crystal  space group  functional  remark  ratio of bulk to shear moduli (K/G)  compressional wave velocity [km s⁻¹]  shear-wave speed cs [km s⁻¹]  Debye sound velocity vD [km s⁻¹]  Debye temperature θD [K]  minimum phonon thermal conductivity [W/m-K]  measured
Mg2PtSn2  P-1  DFT (r2SCAN)  metallic, and in good metals electrons carry most of the heat  3.84  3.25  1.43  1.61  171  0.43  -
cobalt monogermanide  P63/mmc  DFT (r2SCAN)  metallic, and in good metals electrons carry most of the heat  2.64  5.63  2.82  3.17  397  1.1  CoGe (P213): Debye temperature = 403 K (calorimetric, T^3 term of the low-temperature heat capacity)
MnPdCu4  C2/m  DFT (r2SCAN)  metallic, and in good metals electrons carry most of the heat  2.79  4.95  2.44  2.73  350  1.0  -
Ba2AuZn  Amm2  DFT (r2SCAN)  metallic, and in good metals electrons carry most of the heat  3.51  2.26  1.03  1.16  106  0.23  -
BaPb  Cmcm  DFT (r2SCAN)  metallic, and in good metals electrons carry most of the heat  1.75  2.64  1.50  1.67  143  0.26  -
HfPd5Cu2  I4/mmm  DFT (r2SCAN)  metallic, and in good metals electrons carry most of the heat  2.67  4.79  2.39  2.68  327  0.89  -
Pd2CuSi4  R-3m  DFT (r2SCAN)  metallic, and in good metals electrons carry most of the heat  3.81  5.61  2.48  2.79  336  0.96  -
Nb2VMo2  R-3m  DFT (r2SCAN)  metallic, and in good metals electrons carry most of the heat  2.97  5.90  2.84  3.20  378  1.0  -
Tm3FeSi3  C2/m  DFT (r2SCAN)  metallic, and in good metals electrons carry most of the heat  1.37  4.95  3.01  3.33  371  0.86  -
Ti6SiAs2  P-62m  DFT (r2SCAN)  metallic, and in good metals electrons carry most of the heat  1.74  6.94  3.96  4.40  521  1.3  -
CaRuPtGe2  I-4m2  DFT (r2SCAN)  metallic, and in good metals electrons carry most of the heat  1.77  4.84  2.74  3.05  346  0.83  -
Ca3Ni4Zn2  C2/m  DFT (r2SCAN)  metallic, and in good metals electrons carry most of the heat  2.29  4.79  2.52  2.81  318  0.79  -